Computed values

Task: estimate the HSE06 result for In3GaP3As [Pm] (at 2 GPa) (remark: without LO-TO splitting).
Answer: top optical phonon 364 cm⁻¹

Q: What does LDA give for HfInIrRh [No. 119]?
A: The volume is 16.1 Å³ per atom.

Q: What does PET-OMat-S (machine-learned potential) give for AgLu2Pd [No. 123]?
A: The volume is 21.5 Å³ per atom.

Q: What does r²SCAN give for CsH2NaPd [No. 107] (remark: without LO-TO splitting)?
A: The top optical phonon is 1757 cm⁻¹.

Task: estimate the HSE06 result for As4GeSnZn2 [No. 82].
Answer: theoretical band gap 0.82 eV

Task: estimate the PBEsol result for CuAlSe2 [P42/m].
Answer: theoretical smallest direct gap 2.695 eV
In experiments on CuAlSe2 (I-42d), the band gap is 2.72 eV (298 K, direct).

Task: estimate the PET-OMAD-S (machine-learned potential) result for Mg2Se5Zn3 [No. 119].
Answer: bulk modulus 55 GPa

Task: estimate the PBEsol result for Ag4Br5Na [No. 139] (+1.6% isotropic strain within the (001) plane) (remark: without LO-TO splitting).
Answer: top optical phonon 167 cm⁻¹

Task: estimate the PBEsol result for O2Ra [No. 12].
Answer: highest zone-centre vibration of the computed cell 893.7 cm⁻¹

Task: estimate the r²SCAN result for epsilon1-Cu3Ge [Pmmn] (-1.5% biaxial strain in the (001) plane).
Answer: lattice constant a 4.115 Å, lattice constant b 5.163 Å, lattice constant c 4.605 Å, density 8.935 g/cm³, mean distance to the nearest neighbour 2.546 Å and shortest distance from Ge to its first shell of neighbours 2.541 Å
As measured, Cu3Ge (Pmmn) has a = 4.2 Å (on the paper's own axes).

Q: What does GFN1-xTB (tight binding) give for GeSi [No. 45]?
A: The volume is 21.3 Å³ per atom.

Q: What does SevenNet-l3i5 (machine-learned potential) give for AlAs2Ga2P [No. 119]?
A: The energy of formation is -0.43 eV per atom.